DFT results

Mo5Ta in P2/m, ε_[100] = +2%, uniaxial; r2SCAN-L; atomic volume 16 Å^3/atom
IrW in P4/mmm; PET-OMAD-S (machine-learned potential); atomic volume 15 Å^3/atom; vs expt.: IrW (Pmma): volume = 14.78 Å³/atom (diffraction)